Calculated properties

Crystal, Symmetry, Case, lab value, Functional, Volume per atom [A^3/atom]
GaTaO4, C2/m, -, -, r2SCAN meta-GGA, 12.4
VNb8, "I4/mmm, No. 139", -, -, r2SCAN meta-GGA, 17.6
Ag2Sr, "Imma, No. 74", -, volume = 25.57 Å³/atom (diffraction), r2SCAN meta-GGA, 25.5
Cr2Ti2C3, "C2/m, No. 12", ISPIN = 1, -, r2SCAN meta-GGA, 10.4